Compound, Space group, Case, Theory, Remark, Mean atomic volume [Å3/atom], experiment
GeSi3O8, C2/m, +0.5% biaxial strain in the (001) plane, rigid-ion Morse (force field), -, 8.7, -
zinc-blende ZnO, -, "(111) biaxial strain, ε = +2%", DFT-r2SCAN, -, 12.1, "unstrained ZnO (P63mc): volume = 11.90 Å³/atom (293 K, diffraction)"
V₆Na₃N₁₁, "P4bm, no. 100", -, DFT-PBEsol, -, 13.8, -
B20 ruthenium monosilicide, -, -, WC, -, 13.0, -
Fe₂YSb₂, "I4/mmm, no. 139", -, DFT-PBE, -, 20.9, -
AlGaNP, "R3m, no. 160", under 10 GPa, PET-MAD-S 1.6 (machine-learned potential), -, 14.3, -
In₂PAs, "P4̄m2, no. 115", "(001) biaxial strain, ε = +2.4%", DFT-PBEsol, -, 27.3, -
wurtzite beryllium sulfide, -, -, DFT-PBEsol, -, 14.2, -
KP₂, "Fd3̄m, no. 227", -, PBE+D3(BJ), -, 19.2, -
HgCdCl₂Br₂, "P2₁/m, no. 11", uniaxially strained by -1.6% along [010], PBE+D3(BJ), -, 27.6, -
VTiO₄, "I4₁md, no. 109", "(001) biaxial strain, ε = +0.75%", MACE-MPA-0 (machine-learned potential), -, 10.6, -
WTaAs₂, "Pmm2, no. 25", uniaxially strained by -0.5% along [001], PET-OMAD-S (machine-learned potential), -, 16.4, -
Rh₅Ti₃, "Pbam, no. 55", -, DFT-r2SCAN, -, 14.4, volume = 14.24 Å³/atom (diffraction)
RbPbBr₃ (rubidium lead bromide), "Pm3̄m, no. 221", under 2 GPa, PW91, -, 39.0, -
In₄P₃As, "Amm2, no. 38", uniaxially strained by -1% along [001], MACE-MPA-0 (machine-learned potential), -, 27.3, -
HP3-silicon disulfide, -, -, MACE-MPA-0+D3(BJ) (machine-learned potential), -, 21.5, volume = 21.34 Å³/atom (diffraction)
GeSn₄, "R3̄m, no. 166", -, SevenNet-l3i5 (machine-learned potential), -, 33.3, -
Pb₂ZrTiO₆ (PZT 50/50), "I4mm, no. 107", -, PET-OMat-S (machine-learned potential), -, 14.1, -
Ba₂FeTaO₆ (barium iron tantalate), "P4/mmm, no. 123", -, DFT-PBE, not the ground state, 13.8, -
GaWPt₂, "Fm3̄m, no. 225", -, DFT-PBEsol, -, 15.3, -
CdSe, Fm-3m, -, DFT-r2SCAN, -, 23.1, CdSe (P63mc): volume = 28.05 Å³/atom (diffraction)
TiSn3S8, R-3m, -, DFT-r2SCAN, -, 22.8, -
Cu15Al4, P4/mmm, +4.5% biaxial strain in the (001) plane, EAM (force field), -, 12.7, -
cuprostibite (dicopper antimonide), -, -, vdW-DF2, -, 19.0, volume = 16.28 Å³/atom (diffraction)
AuCs₂SbBr₆, "P4/mmm, no. 123", -, DFT-r2SCAN, -, 35.9, -
KScPb2O6, Amm2, at 4 GPa, PET-OMat-S (machine-learned potential), -, 15.2, -
InGeSbTe₄, "I4̄m2, no. 119", under 2 GPa, MACE-MPA-0 (machine-learned potential), -, 30.0, -
SnSb (tin antimonide), "P4/mmm, no. 123", -, DFT-PBE, -, 29.7, SnSb (Fm-3m): volume = 28.79 Å³/atom (diffraction)
Co₂Si (dicobalt silicide), "P6₃/mmc, no. 194", -, DFT-PBE, -, 10.7, Co2Si (Pnma): volume = 10.89 Å³/atom (diffraction)
ZrSn₂SiGe₄, "Pm, no. 6", -, DFT-r2SCAN, -, 27.2, -
Ti₄TaC₅, "R3̄m, no. 166", -, DFT-r2SCAN, -, 10.4, -
In4PAs2Sb, Pm, +1.5% biaxial strain in the (001) plane, MACE-MPA-0 (machine-learned potential), -, 31.0, -